Calculated properties

the Fe2PtPdNi2(110) surface in P4/mmm, #123 (7.4 Å thick) was studied in HSE06, where its mean density of states in a window of roughly ±0.2 eV centred on E_F equals 0.265 states/eV per atom, its spin polarisation near the Fermi level equals -30.52 % and its maximum local spin moment equals 3.484 μ_B.

the Ti3Rh(001) surface in Cmcm, #63 (13.1 Å thick) was studied in HSE06, where its mean density of states in a window of roughly ±0.2 eV centred on E_F equals 0.536 states/eV per atom.

RbFeMo2O8 in P-3, #147 was studied in PBEsol+SOC (remark: not the ground state), where its maximum local spin moment equals 3.969 μ_B and its maximum absolute site-resolved orbital moment m_orb equals 0.014 μ_B. In the lab, it shows an ordered moment of 3.9 μB (for Fe, 2 K, neutron diffraction).

Within PBEsol, Rb substituting for Cs in Cs2TaBr2I4 in C2/m (1 in 8) is found to have a substitutional energy of 0.2 eV.

GaAl2BN4 in I-4, #82 was studied in HSE06, where its conduction-band effective mass equals 0.43 m_e.

The (10-10) surface of Sc3Pt4In in R-3m (5.3 Å film) was studied in r²SCAN, where its mean density of states in a window of roughly ±0.2 eV centred on E_F equals 0.565 states/eV per atom.

the MgAg8Sn2(110) surface in C2/m, #12 (3.9 Å thick) was studied in HSE12s, where its theoretical energy band gap equals 0.0 eV.

CaCo4Sn6 in I-42m, #121 was studied in PET-OMat-S (machine-learned potential), where its stiffness matrix element C44 equals 57.18 GPa, its Poisson's ratio (Hill) equals 0.275, its longitudinal sound speed in the polycrystalline material equals 4.606 km s⁻¹, its shear sound speed (polycrystalline) equals 2.565 km s⁻¹ and its Debye temperature derived from elastic moduli equals 316.9 K.

Co_Ni (next to 4 Mo and 8 Pt) in MoPt4Ni3 in C2/m, #12 (1 in every 12 substituted) was studied in r²SCAN (remark: doubtful), where its net magnetic moment of the simulation cell (spin only) equals 13.28 μ_B.

Within LDA, the YNiAu(001) surface in P21/c, #14 (10.3 Å thick) is found to have a theoretical energy band gap of 0.0 eV.

Cu substituting for V in wolframite-type InVO4 in P2/c (1 in 4) was studied in r²SCAN, where its a-axis length equals 4.724 Å, its b lattice parameter equals 5.591 Å, its cell parameter along the c axis equals 4.978 Å, its avg. dopant–NN distance (6 neighbors) equals 1.889 Å and its volumetric strain based on volume per atom equals -0.381 %.

Ga substituting for Sn in Tl2Sn2S3 in C2/c (1 in 8) was studied in PBEsol, where its substitutional energy equals 0.9 eV.

Within r2SCAN+rVV10, Cd substituting for Ga in Zn2GaNO2 in Cmc21 (1 in 6) is found to have a net magnetic moment of the simulation cell (spin only) of 1 μ_B and a maximum local spin moment of 0.315 μ_B.

Co2Cu5 in I4/mmm, #139 was studied in r²SCAN, where its formation energy from the elements equals 0.0 eV/atom.

Sn_Bi (8-fold site) in Ba2ZnBi2 in Cmc21, #36 (1 in every 12 substituted) was studied in HSE06, where its substitutional energy equals 1.3 eV.

ZrNbFeCo3 in R3m was studied in PET-OMat-S (machine-learned potential), where its shear sound speed (polycrystalline) equals 2.991 km s⁻¹ and its Debye temperature derived from elastic moduli equals 418.6 K.

Within HSE03, Zr5NbB3C2 in C2/m is found to have a theoretical energy band gap of 0.0 eV.

Neutral V_C in Ti3TaC in C2/m, #12 (30-atom simulation cell) was studied in PBEsol, where its mean density of states in a window of roughly ±0.4 eV centred on E_F equals 1.061 states/eV per atom.

Within PBEsol, Ga_Al in Fe3Ni4Al in C2/m, #12 (1 in every 4 substituted) is found to have a substitutional energy of 0.4 eV.

Within BEEF-vdW, Ti4C2SnPb in P2/m, #10 is found to have a formation energy from the elements of -0.6 eV/atom.

Within r²SCAN, neutral V_K in KTiS2 in R3m, #160 (28-atom simulation cell) is found to have an average outward displacement of the defect's nearest neighbors of 0.010 Å and a maximum host-atom displacement of 0.140 Å.

the CsClF(110) surface in I4/mmm, #139 (6.0 Å thick) was studied in r²SCAN, where its E_vac − E_CBM equals 2.7 eV.

Within HSE06, a neutral Al vacancy (site 2 of 2) in Ga4Al3As7 in C2 (56-atom cell, from the pure elements) (remark: doubtful: it includes the strain energy of another functional's geometry) is found to have a defect formation energy of 5.0 eV.

Within HSE06, the HfPd2Si2(100) surface in I4/mmm, #139 (7.8 Å thick) is found to have a mean density of states in a window of roughly ±0.2 eV centred on E_F of 0.336 states/eV per atom.

Within PBEsol, neutral Pt_Ga in NbPt6Ga in P4/mmm, #123 (32-atom simulation cell) is found to have a mean density of states in a window of roughly ±0.4 eV centred on E_F of 0.552 states/eV per atom.

Neutral V_O (6-fold site) in Ca6PtO8 in Fm-3m, #225 (30-atom simulation cell) was studied in vdW-DF2, where its net magnetic moment of the simulation cell (spin only) equals 0.000 μ_B and its maximum local spin moment equals 0.000 μ_B.

Ti2TaNbN4 in I4/mmm was studied in r²SCAN, where its formation energy from the elements equals -1.5 eV/atom.

Within r2SCAN+D3(BJ)-ATM, substitutional Br on the As site (6-fold site) in tungsten diarsenide in No. 12 (1 of 24 replaced) is found to have a substitutional energy of 2.1 eV.

Within PET-OMat-S (machine-learned potential), Rh2Zn4GeSi in P-6m2 (remark: without LO-TO splitting) is found to have a highest Γ-point phonon frequency of 330 cm^-1.

Within HSE06, Ni_Co in MgZrIrCo in F-43m, #216 (1 in every 8 substituted) is found to have a mean density of states in a window of roughly ±0.4 eV centred on E_F of 0.350 states/eV per atom, a spin polarisation near the Fermi level of -2.95 % and a maximum local spin moment of 1.572 μ_B.

Neutral V_K in Rb2KNiF6 in Fm-3m, #225 (40-atom simulation cell) was studied in r²SCAN, where its mean density of states in a window of roughly ±0.4 eV centred on E_F equals 0.148 states/eV per atom, its spin polarisation near the Fermi level equals 99.90 %, its net magnetic moment of the simulation cell (spin only) equals 3 μ_B and its maximum local spin moment equals 0.749 μ_B.

Within HISS, BaPd2Al3 in P6/mmm is found to have a mean density of states in a window of roughly ±0.4 eV centred on E_F of 0.521 states/eV per atom.